Calculated properties

compound  space group  case  method  result  experimental value
ZrNbO3N  P21/c  -  HSE  theoretical electronic band gap 3.18 eV  -
GaGeP  P3m1  temperature: 300  Boltzmann equation in PET-MAD, on a structure that the potential relaxed and DFT didn't  direction-averaged lattice thermal conductivity at 300 K from the phonon BTE with a machine-learning interatomic potential 40.24 W m⁻¹ K⁻¹; BTE-calculated κ_latt in the direction of easiest heat flow at 300 K (ML interatomic potential) 42.37 W m⁻¹ K⁻¹; κL along the lowest-κ direction at 300 K (MLIP, BTE) 35.97 W m⁻¹ K⁻¹; MLIP-based Boltzmann-transport lattice thermal conductivity anisotropy (highest/lowest direction) at 300 K 1.18; average isotopically pure lattice thermal conductivity at 300 K (BTE, machine-learning potential) 43.91 W m⁻¹ K⁻¹; average phonon broadening relative to mode frequency at 300 K from the BTE with a machine-learning force field 0.60 %  -
BaAlGe  P-6m2  -  r2SCAN+rVV10  theoretical electronic band gap 0.00 eV  band gap = 0 eV (a metal, no gap)
BiO2  P4_2/mnm  -  r²SCAN  ΔHf -1.00 eV/atom  -